Simulation summary

At the r2SCAN level, InNiSn (F-43m) shows an electronic DOS in a window of about ±0.2 eV centered on the Fermi energy of 0.345 states/eV per atom, a mean carrier speed at the Fermi energy of 9.949 10⁵ m/s, a Voigt–Reuss–Hill shear modulus of 44.86 GPa, a Hill-averaged Young's modulus of 116.5 GPa, an elastic stiffness coefficient c11 of 161.9 GPa and an elastic stiffness coefficient c12 of 63.46 GPa. According to PBEsol, PdV2O6 (C2/m) has a polycrystalline transverse sound velocity of 2.059 km/s and a Debye temperature from elastic wave velocities of 280.7 K. At the HSE06 level, NiSbTe (P3m1) shows an electronic DOS in a window of about ±0.2 eV centered on the Fermi energy of 0.333 states/eV per atom and a mean carrier speed at the Fermi energy of 8.764 10⁵ m/s. According to LDA, PtCuAl2 (P-6m2) has an electronic DOS in a window of about ±0.2 eV centered on the Fermi energy of 0.327 states/eV per atom. According to LDA (VWN), ScMoB2 (Amm2) has a calculated Eg of 0.0 eV. According to TPSSh, MgZn5Te6 (P3m1) has a calculated direct band gap of 2.105 eV. According to PBEsol, BeCdGeS4 (I-4) has a reciprocal of the direction-averaged inverse hole effective mass of 0.455 m_0, a Voigt–Reuss–Hill shear modulus of 26.16 GPa, a Hill-averaged Young's modulus of 66.74 GPa, an elastic stiffness coefficient c11 of 74.65 GPa, an elastic stiffness coefficient c12 of 32.69 GPa and an elastic stiffness coefficient c13 of 41.52 GPa. According to MACE-MPA-0 (machine-learned potential), LuGaNb2O8 (Cm) has a Voigt–Reuss–Hill shear modulus of 45.28 GPa, a Hill-averaged Young's modulus of 122.6 GPa, a max. Γ phonon freq. (computed cell) of 861.9 cm-1, a VRH Poisson's ratio of 0.354, a longitudinal sound speed in the polycrystalline material of 6.050 km/s and a polycrystalline transverse sound velocity of 2.879 km/s. At the HSE06 level, Sc3ZnIn3Si2 (P-62m) shows an electronic DOS in a window of about ±0.2 eV centered on the Fermi energy of 0.414 states/eV per atom. According to r2SCAN, Na2ZnCl4 (Cmmm) has a static relative permittivity of 7. At the LDA level, Pt4S7Te (R3m) shows a bulk modulus K of 58 GPa. At the HSE06 level, SrCu2SiAs (I4mm) (on the lattice of SrPd2SiAs) shows an electronic DOS in a window of about ±0.2 eV centered on the Fermi energy of 0.200 states/eV per atom. At the LDA level, 1T-NbSe2 (P-3m1) shows an electronic DOS in a window of about ±0.2 eV centered on the Fermi energy of 0.640 states/eV per atom and a mean carrier speed at the Fermi energy of 4.343 10⁵ m/s. According to r2SCAN, Pb5SeTe4 (R3m) has a D_calc of 6.102 g/cm³, a mean nearest-neighbour distance of 2.995 Å, a unit cell dimension a of 4.375 Å, a unit-cell edge length c of 80.06 Å and a ⟨d⟩ from the Pb site to its 4 NNs of 3.179 Å. According to HSE06, pyrochlore Lu2Zr2O7 (Fd-3m) has a calculated Eg of 4.0 eV. According to r2SCAN-L, Mg2CdN2 (I4/mmm) (fixed Mg2ZnN2 cell) has an electronic DOS in a window of about ±0.2 eV centered on the Fermi energy of 0.152 states/eV per atom. According to PBEsol, Au3In (Pmmn) ((001) in-plane biaxial strain of -1.5%) has an electronic DOS in a window of about ±0.2 eV centered on the Fermi energy of 0.293 states/eV per atom, an energy relative to the unstrained structure of 4.449 meV/atom and a mean in-plane stress σ∥ (positive = tensile) of -2.510 GPa. At the r2SCAN level, wurtzite-stannite Cu2CdSiS4 (external pressure of 10 GPa) shows a static relative permittivity of 9. According to PBEsol, Bi2Te2O7 (C2/m) (-2% strain applied along the [100] axis) has a min. optical phonon freq. at Γ (imag. as negative) of -76.65 cm-1, a ⟨ε∞⟩ of 5.397 and a static refractive index n(0) averaged over directions of 2.323. At the PBEsol level, Ba2CaGeTe4 (P2/m) shows a polycrystalline transverse sound velocity of 2.002 km/s and a Debye temperature from elastic wave velocities of 203.0 K. According to SOGGA11, Ag3PS4 (silver thiophosphate) (P-43m) has an average volume per atom of 25 Å3/atom. Experiment gives Ag3PS4 (Pmn21) a volume of 21.32 Å³/atom (diffraction). At the LDA level, KHCl2 (I4/mcm) shows a formation enthalpy of -1.5 eV per atom. At the r2SCAN+SOC level, IrCuAl4 (C2/m) shows an electronic DOS in a window of about ±0.2 eV centered on the Fermi energy of 0.264 states/eV per atom. According to PBEsol+D3, chalcopyrite cadmium silicon arsenide ([110]–[001] shear strain: +1.5%) has a calculated direct band gap of 0.734 eV. In experiments on unstrained CdSiAs2 (I-42d), the band gap is 1.55 eV. At the rVV10 level, Mo3SSe3Te2 (P3m1) shows an electronic DOS in a window of about ±0.2 eV centered on the Fermi energy of 0.398 states/eV per atom, a Voigt–Reuss–Hill shear modulus of 17.14 GPa, a Hill-averaged Young's modulus of 45.55 GPa, an elastic stiffness coefficient c11 of 134.8 GPa, an elastic stiffness coefficient c12 of 9.42 GPa and an elastic stiffness coefficient c13 of 25.27 GPa. According to OFR2, Nb3Co2Cu (P-3m1) (+2% strain applied along the [11-20] axis) has an average volume per atom of 14 Å3/atom. According to vdW-DF2, In2GaTe3 (P-3m1) ((0001) in-plane biaxial strain of +2%) (remark: doubtful) has an energy relative to the unstrained structure of 4.178 meV/atom. At the r2SCAN level, KGaS2 (potassium thiogallate) (I4/mcm) shows a min. optical phonon freq. at Γ (imag. as negative) of 89.87 cm-1. At the mTASK level, ScSbO4 (P21/c) shows a reciprocal of the direction-averaged inverse hole effective mass of 1.869 m_0. At the PBEsol level, LiVF6 (C2/m) (+1.2% strain applied along the [001] axis) (remark: without LO-TO splitting) shows a highest optical phonon frequency at Γ of 674 cm-1. According to rSCAN, LaYPd4Al2 (P-6m2) has an electronic DOS in a window of about ±0.2 eV centered on the Fermi energy of 0.509 states/eV per atom. At the DD-PBE0 level, KTe (dipotassium ditelluride) (Pbam) shows a calculated Eg of 1.7 eV.